SrAu2Si2 (I4/mmm): calculated and measured properties

Lattice constant c. Calculations give 10.12 Å with DFT-r2SCAN and 10.07 Å with DFT-PBEsol. Measurements give 10.14 Å (diffraction).

Lattice constant a. Calculations give 4.427 Å with DFT-r2SCAN and 4.388 Å with DFT-PBEsol. Measurements give 4.37 Å (ThCr2Si2 type, single crystal, X-ray diffraction).

Volume. Calculations give 19.72 Å³/atom with r2SCAN+SOC, 19.37 Å³/atom with PET-OMAD-S (machine-learned potential), 20.57 Å³/atom with optPBE-vdW, 19.39 Å³/atom with DFT-PBEsol, 20.31 Å³/atom with PET-OMat-S (machine-learned potential), 18.88 Å³/atom with DFT (LDA), 20.24 Å³/atom with DFT-PBE, 19.85 Å³/atom with DFT-r2SCAN, 19.92 Å³/atom with PET-MAD-S 1.6 (machine-learned potential), 19.82 Å³/atom with DFT-HSE06 and 20.46 Å³/atom with LAK. Experiment gives 19.36 Å³/atom (diffraction).